Calculated properties

We ran GGA-PBEsol on oxygen at the nitrogen position (O_N) (next to 2 Nb, 3 Ta and 1 Ti) in TiTa2Nb2N5 (C2/m) (dopant: O, 20%) and found that its cell length a is 9.804 Å, its b lattice parameter is 4.313 Å, its c-axis lattice parameter is 6.899 Å, its mean dopant–neighbour distance over the 6 closest atoms is 2.291 Å and its volumetric strain based on volume per atom is 0.927 %.
We ran r²SCAN on Sn6Ge3Si5 (P1) and found that its cell length a is 4.210 Å, its b lattice parameter is 9.492 Å and its c-axis lattice parameter is 10.25 Å.
We ran GGA-PBE on Rb2SnF6 (P-3) and found that its cell length a is 6.181 Å and its c-axis lattice parameter is 4.955 Å.
When zinc at the iron position (Zn_Fe) in CoFe (R-3m) (on 1 of 16 sublattice sites) is calculated with GGA-PBE, the cell length a is 2.534 Å, the c-axis lattice parameter is 12.26 Å, the mean dopant–neighbour distance over the 12 closest atoms is 2.537 Å and the volumetric strain based on volume per atom is 0.229 %.
When Ag5PS4Cl2 (Amm2) is calculated with GGA-PBEsol, the cell length a is 7.307 Å, the b lattice parameter is 11.10 Å and the c-axis lattice parameter is 6.070 Å. In experiments on it, a = 7.44, b = 11.17, c = 6.3 Å (single crystal, 296 K, single-crystal X-ray diffraction, on the paper's own axes).
When CoNiSi2 (Pmn21) is calculated with DFT-LDA, the cell length a is 3.122 Å, the b lattice parameter is 5.133 Å, the c-axis lattice parameter is 5.682 Å, the calculated density is 6.340 g/cm^3, the average nearest-neighbor distance is 2.239 Å and the minimum interatomic distance is 2.226 Å.
When cesium at the barium position (Cs_Ba) in Ba2SrZr3O9 (P-3m1) (on 1 of 4 sublattice sites) is calculated with GGA-PBE, the cell length a is 5.986 Å, the c-axis lattice parameter is 7.307 Å, the mean dopant–neighbour distance over the 12 closest atoms is 3.048 Å and the volumetric strain based on volume per atom is 0.877 %.
We ran r²SCAN on aluminum at the iridium position (Al_Ir) in IrO2 (iridium oxide) (P4_2/mnm) (on 1 of 8 sublattice sites) and found that its cell length a is 4.493 Å, its c-axis lattice parameter is 3.132 Å, its mean dopant–neighbour distance over the 6 closest atoms is 1.915 Å and its volumetric strain based on volume per atom is -2.070 %.